Simulation summary

With DFT-LDA, we obtain for LaBiO3 (R3c) an atomic volume of 16 Å³/atom.
With PBE+D3(BJ), we obtain for demicheleite-(Br) (BiSBr) (Pnma, #62) ((100)-plane biaxial strain: -1.5%) a hole effective mass (harmonic mean over directions) of 0.811 m0, a ΔE vs. the undeformed cell of 2.455 meV/atom and an average in-plane stress (tensile positive) of -0.971 GPa.
With B3LYP+D3(BJ), we obtain for Li2PdO2 (Immm) (+1% biaxial strain in the (100) plane) a theoretical energy band gap of 3.4 eV.
Calculations on LiGaF4 (R-3m) with HSE06@PBE yield a theoretical energy band gap of 6.3 eV.
With vdW-DF2, we obtain for manganese zinc sulfide (Mn2ZnS3) (C2/m, #12) (atomic ordering with C2/m symmetry) (remark: not the ground state; doubtful: it includes the strain energy of another functional's geometry) a total energy with respect to the Immm-ordered phase of -16.74 meV/atom.
With DFT (PBE), we obtain for yttrium iron oxide (YFeO3) (Pm-3m, #221) a softest optical mode frequency at q = 0 (negative if unstable) of -122.7 cm⁻¹.
With DFT (PBEsol), we obtain for cesium copper chloride (CsCuCl3) (P6_3/mmc, #194) a lattice parameter a of 7.041 Å, a lattice parameter c of 5.856 Å, a density of 4.000 g/cm3 and an avg. NN distance r_NN of 2.633 Å. Measurements on it find a = 7.245, c = 6.15 Å (α, hexagonal perovskite, 466 K).
With DFT (PBEsol), we obtain for tantalum tungsten nitride (TaWN2) (Imm2, #44) a density of states N(E) averaged over approximately E_F ± 0.2 eV of 0.352 states/eV per atom and a mean Fermi speed of 5.413 10⁵ m/s.
With MACE-MPA-0+D3(BJ) (machine-learned potential), we obtain for lanthanum scandium ruthenium oxide (LaSc2RuO6) (R3, #146) a bulk elastic modulus of 131 GPa.
With PET-OMAD-S (machine-learned potential), we obtain for Ga7As3Sb4 (Cm, #8) an atomic volume of 26 Å³/atom.
Calculations on PbSiO3 (Pm-3m, #221) with DFT (PBEsol) yield an atomic volume of 10 Å³/atom. Experiment gives PbSiO3 (P2/c) a volume of 14.93 Å³/atom (diffraction).
Calculations on scandium aluminum oxide (ScAlO3) (Imma, #74) with mBJ yield a hole effective mass (harmonic mean over directions) of 1.642 m0.
Calculations on lead bismuth tantalum oxide (Pb2BiTaO6) (P4/mmm, #123) with DFT (PBE) yield a density of states N(E) averaged over approximately E_F ± 0.2 eV of 0.178 states/eV per atom.
Calculations on InAlN2 (Cm) (-1.2% biaxial strain in the (100) plane) with r2SCAN meta-GGA yield a distance from In to its farthest first-shell neighbor of 2.172 Å and an out-of-plane strain normal to (100) of 0.793 %.
With rigid-ion Morse (force field), we obtain for Sr2ZrTiO6 (P4mm) a ΔE (vs. P4/mmm phase) of 0.00 meV/atom.
With rVV10, we obtain for ThZn2 (P6/mmm) (on the lattice of ThNi2) a density of states N(E) averaged over approximately E_F ± 0.2 eV of 1.074 states/eV per atom.
Calculations on intermetallic RhRu2 (P-3m1, #164) with MACE-MPA-0 (machine-learned potential) yield a formation enthalpy of 0.1 eV/atom.
Calculations on a two-dimensional crystal of BiSb5Te9 (uniaxially strained by +2% along a shortest lattice vector, transverse dimensions unchanged) with DFT (PBE) yield a hole effective mass (harmonic mean over directions) of 0.631 m0, a ΔE vs. the undeformed cell of 2.280 meV/atom and a σ_2D (uniaxial, tensile positive) of 1.107 N/m.
With rev-vdW-DF2, we obtain for yttrium scandium gallium nitride (YScGa4N6) (Cm, #8) a theoretical energy band gap of 2.6 eV.
Calculations on MnAu (Pm-3m) (on the lattice of MnHg) with r2SCAN meta-GGA yield a density of states N(E) averaged over approximately E_F ± 0.4 eV of 0.427 states/eV per atom and a maximum spin magnetic moment on a single atom of 4.302 μ_B. Experimentally, unstrained MnAu (CsCl type, tetragonally distorted at room temperature, P4/mmm) has an ordered moment of 4.6 μB (for Mn, extrapolated to 0 K).
With DFT (PBE), we obtain for indium sulfide (In2S3) (R-3c, #167) a theoretical energy band gap of 0.5 eV. When In2S3 (β, I41/amd) is measured, the band gap is 2.0 eV (direct).
Calculations on MgSiO3 (R3c, #161) with SevenNet-0 (machine-learned potential) yield an atomic volume of 9 Å³/atom. When MgSiO3 (Pbca) is measured, the volume is 10.40 Å³/atom (diffraction).
With DFT (PBEsol), we obtain for barium lead titanium oxide (BaPbTi2O6) (Pm, #6) a hole effective mass (harmonic mean over directions) of 0.604 m0.
With MACE-MPA-0 (machine-learned potential), we obtain for scandium indium aluminum oxide (ScIn2AlO6) (P-6m2, #187) (remark: without LO-TO splitting) a maximum zone-center phonon frequency (no LO-TO splitting) of 709 cm⁻¹.
Calculations on zirconium vanadium sulfide (ZrVS4) (Pc, #7) (non-spin-polarized) with r2SCAN meta-GGA (remark: doubtful: it includes the strain energy of another functional's geometry) yield an energy relative to the solution obtained from ferromagnetic initial spins of 475.3 meV per V atom.
Calculations on PtP2SnSe6 (C2) (+1% uniaxial strain along [001], other dimensions held) with r2SCAN+rVV10 yield a hole effective mass (harmonic mean over directions) of 2.028 m0.
Calculations on intermetallic NbV (Pm-3m, #221) with DFT (PBE) yield an atomic volume of 16 Å³/atom.
With PET-OMat-S (machine-learned potential), we obtain for L10 MnPd (P4/mmm, #123) (remark: not the ground state) an atomic volume of 15 Å³/atom. When MnPd (P4/mmm) is measured, the volume is 14.84 Å³/atom (diffraction).
With DFT (PBEsol), we obtain for a two-dimensional crystal of ScAsSe2Te (remark: doubtful) an ionization potential of 4.5 eV.
Calculations on silver indium bismuth oxide (AgInBi2O7) (I-4m2, #119) (at p = 2.5 GPa) with CHGNet 0.3.0 (machine-learned potential) yield an atomic volume of 15 Å³/atom.
With DFT (PBE), we obtain for GaInPSb (Pmm2, #25) ((001)-plane biaxial strain: +2%) a lattice parameter a of 4.338 Å, a unit cell dimension b of 4.402 Å, a lattice parameter c of 6.010 Å, a density of 4.879 g/cm3, an avg. NN distance r_NN of 2.581 Å and a minimum distance from Ga to its nearest neighbors of 2.510 Å.
With PBE+U, we obtain for zinc iron nickel oxide (Zn2Fe3NiO8) (R-3m, #166) an atomic volume of 11 Å³/atom.